Calculated properties

zircon-type ScVO4 (I41/amd) was studied in M06-SX, where its calculated E<sub>gap</sub> equals 4.88 eV. Experiment gives ScVO4 (I41/amd) an optical gap of 3.49 eV (77 K, lowest band of the luminescence excitation spectrum).
GaVO<sub>4</sub> (gallium vanadium oxide) (I4<sub>1</sub>/amd) was studied in PET-MAD-S 1.6+D3(BJ) (machine-learned potential) (remark: without LO-TO splitting), where its top zone-centre optical mode equals 997 cm^-1.
SrI2 (P63/mmc) was studied in DFT (PBEsol), where its formation energy per atom equals -1.72 eV atom⁻¹. As measured, SrI2 (SrI2 type) has a formation enthalpy of -561 kJ/mol.
Zn<sub>4</sub>SSe<sub>2</sub>Te (I-42m) was studied in SCAN0 (remark: doubtful: the cell isn't fully relaxed), where its calculated direct band gap equals 3.344 eV.
Within DFT (PBEsol), CdHg3S3Se (R3m) is found to have a formation energy per atom of -0.17 eV atom⁻¹.
Within DFT (LDA), NiAs-type ScTe (P6<sub>3</sub>/mmc) (biaxially strained by -1.5% in the (10-10) plane) (remark: doubtful) is found to have a mean Fermi velocity ⟨v<sub>F</sub>⟩ of 3.097 10⁵ m/s.
Within HSE06+BSE, C<sub>8</sub>H<sub>10</sub>P<sub>2</sub> (P2<sub>1</sub>/c) (at p = 4 GPa) is found to have an E<sub>B</sub> of the lowest-lying direct exciton of 1.345 eV, a lowest bright exciton energy of 3.024 eV and a refractive index at λ = 589 nm from the Bethe–Salpeter equation of 2.155.
Within DFT (r2SCAN), MgCdCu<sub>2</sub>O<sub>4</sub> (magnesium cadmium copper oxide) (Cmmm) is found to have a formation energy per atom of -1.32 eV atom⁻¹.
Within AM05, In<sub>3</sub>Al<sub>2</sub>PSb<sub>4</sub> (C2) is found to have an electron effective mass of 0.04 m0.
Within DFT (PBEsol), ScCuNiGe2 (I-4m2) (on the lattice of YCuNiGe2) is found to have a reflectance (589 nm) of 47.98 %, a refractive index at 589 nm of 3.039, a k at 589 nm of 2.656, a refractive index at 193 nm of 1.335 and a k at 193 nm of 2.486.
Within hybrid DFT (HSE06), Hf<sub>2</sub>TaS<sub>2</sub>Se<sub>4</sub> (P3m1) (-0.8% uniaxial strain parallel to [0001]) is found to have a calculated E<sub>gap</sub> of 0.00 eV.
Cs<sub>2</sub>Pt<sub>4</sub>SeS<sub>5</sub> (Cm) was studied in hybrid DFT (HSE06), where its calculated E<sub>gap</sub> equals 2.14 eV.
V<sub>3</sub>IrNi<sub>3</sub>Si<sub>5</sub> (vanadium iridium nickel silicide) (R3m) was studied in BEEF-vdW, where its mean density of states in a window of roughly ±0.4 eV centred on E<sub>F</sub> equals 0.588 states/eV per atom, its spin polarisation near the Fermi level equals 0.63 % and its largest on-site spin moment equals 0.564 Bohr magnetons.
Within DFT (LDA), PbZn<sub>2</sub>O<sub>3</sub> (lead zinc oxide) (Immm) (remark: without LO-TO splitting) is found to have a top zone-centre optical mode of 563 cm^-1.
Co<sub>5</sub>CuGa<sub>4</sub> intermetallic (P4/mmm) was studied in DFT (PBEsol), where its magnetic moment per atom equals 0.07 μB/atom.
Within MS2, Y4GaInN6 (C2/m) is found to have a calculated E<sub>gap</sub> of 1.39 eV.